## Co4AlFe3 (No. 229)
PBE results
shear modulus (VRH average): 97.91 GPa
Young's modulus (Voigt–Reuss–Hill average): 249.7 GPa
largest atomic spin magnetic moment: 2.804 μ_B
energy relative to the composition-weighted average of CoFe and CoAl in their Pm-3m forms: 3.544 meV atom⁻¹

## AgSe (No. 216), (110) slab, 6.3 Å film
PW91 results
near-Fermi-level density of states (DOS, window half-width ≈ 0.2 eV): 1.397 states/eV per atom

## BN (P-6m2), sheet, 3 layers
rev-vdW-DF2 results
electron affinity (EA): 1.5 eV
experiment: BN (cubic, F-43m): electron affinity -0.3 eV

## Hf3Ta3BC5 (No. 1), C-site N (N_C) (site 1 of 5), 1 in 15
SevenNet-l3i5 (machine-learned potential) results
energy of substitution: -1.1 eV

## NiAl4 (No. 87), (001) slab, 9.7 Å film
PBE results
work function Φ: 4.2 eV

## Hf2ZrSi3N8 (No. 1)
r²SCAN results
remark: doubtful: it includes the strain energy of another functional's geometry
enthalpy of formation: -1.3 eV per atom

## C14 SrMg2, (10-10) slab, 5.6 Å film
PBEsol results
near-Fermi-level density of states (DOS, window half-width ≈ 0.2 eV): 0.862 states/eV per atom

## Fe2O3 (diiron trioxide) (No. 167)
HSE06 results
magnetization M: 0.4 μ_B/atom
experiment: Fe2O3 (γ, Fd-3m): saturation moment per atom 0.49 μB (approximate)

## AlBN2 (R3m), (11-20) surface, 5.7 Å film
PBEsol results
ionization potential (IP): 5.3 eV

## CoFe (No. 65), (100) slab, 6.9 Å film
PBEsol results
magnetization M: 2.3 μ_B/atom

## CdMnTe2 (No. 156), (11-20) slab, 6.8 Å film
PBEsol results
remark: not the ground state
largest atomic spin magnetic moment: 4.273 μ_B

## Hf2ZrSe4Te2 (No. 12), Se-site Sb (Sb_Se) (next to 2 Hf and 1 Zr), 12.5% Sb
PBE+D3(BJ) results
near-Fermi-level density of states (DOS, window half-width ≈ 0.4 eV): 0.310 states/eV per atom

## omeiite (OsAs2) (Pnnm), neutral As-on-Os antisite, 24-atom cell
AM05 results
calculated HOMO-LUMO energy gap ΔEHL: 0.000 eV

## rhombohedral moly disulfide, 2D form, 2 layers
HSE06@PBE results
remark: doubtful
ionization potential (IP): 5.6 eV
experiment: MoS2 (2H monolayer, P63/mmc): ionisation energy 6.02 eV (monolayer, UPS)

## Y6I5Cl, sheet
MACE-MPA-0 (machine-learned potential) results
enthalpy of formation: -1.1 eV per atom

## PbSn2SSe2 (No. 156)
r²SCAN results
lattice parameter a: 4.246 Å
c-axis lattice parameter: 10.40 Å

## Ta3CN2 (No. 38)
LDA results
near-Fermi-level density of states (DOS, window half-width ≈ 0.2 eV): 0.220 states/eV per atom

## ZrSiC2 (P3m1), La substituting for Zr (site 1 of 2), 1 in 8
HSE06@PBE results
calculated HOMO-LUMO energy gap ΔEHL: 0.619 eV
total magnetic moment per cell: 1 μ_B
largest atomic spin magnetic moment: 0.178 μ_B

## TiSe2 (titanium(IV) selenide), Ti-site Sb (Sb_Ti) in a sheet, under +3% of biaxial strain in its plane, 25% Sb
PBEsol+SOC results
near-Fermi-level density of states (DOS, window half-width ≈ 0.4 eV): 0.370 states/eV per atom

## SnGeBi2Sb2Te8, 2D form
PBE results
remark: doubtful
electron affinity (EA): 4.2 eV

## TlGaSSe, neutral S-on-Se antisite in a sheet, 36-atom cell, from the pure elements
PBE+D3(BJ) results
remark: doubtful: it includes the strain energy of another functional's geometry
E_f: -0.2 eV

## cubic caesium lead chloride (No. 221)
r²SCAN+D3(BJ) results
enthalpy of formation: -1.8 eV per atom

## Hf3ZrNb2N6 (No. 156), neutral Nb vacancy (V_Nb) (site 1 of 2), 36-atom cell, from the pure elements
SevenNet-0 (machine-learned potential) results
E_f: 0.8 eV

## MoNi4 (I4/m), (110) surface, 8.1 Å film
vdW-DF2 results
near-Fermi-level density of states (DOS, window half-width ≈ 0.2 eV): 1.378 states/eV per atom

## ZrNb2Mn8Al (No. 156)
SevenNet-0 (machine-learned potential) results
shear modulus (VRH average): 28.88 GPa
Young's modulus (Voigt–Reuss–Hill average): 82.23 GPa
C11: 221.0 GPa
C12: 160.1 GPa
C13: 157.6 GPa
C33: 228.4 GPa

## calcite-type cadmium(II) carbonate
mBJ results
calculated energy band gap: 5.5 eV

## FeB-type hafnium monosilicide, (100) slab, 3.4 Å film
LDA results
remark: doubtful: it includes the strain energy of another functional's geometry
E_surf: 2.8 J m⁻²

## Tl2ZnI3Cl (P21)
AM05 results
aggregate shear-wave velocity VS: 0.757 km s⁻¹
elastic-constant Debye temperature TD: 77.20 K

## PbSb2O6 (P-31m)
HSE06 results
calculated energy band gap: 3.1 eV
experiment: optical gap 3.54 eV (taking the edge as indirect, at an unstated temperature, by diffuse reflectance, on a powder)

## Nb2N3 (No. 164), (10-10) slab, 10.4 Å film
r²SCAN results
near-Fermi-level density of states (DOS, window half-width ≈ 0.2 eV): 0.298 states/eV per atom

## Cd2SSe (No. 115)
PBEsol results
lattice parameter a: 4.215 Å
c-axis lattice parameter: 5.960 Å

## B20 PtAl (P213)
r²SCAN results
remark: doubtful
near-Fermi-level density of states (DOS, window half-width ≈ 0.2 eV): 0.166 states/eV per atom